calcite-type scandium orthoborate (space group R-3c, #167) by r2SCAN0, of the electrons alone, at long wavelengths → birefringence 0.073, index of refraction (n) 1.807 [experiment: refractive index = 1.78 (at 589 nm, least principal value, handbook value in mineralogists' notation)]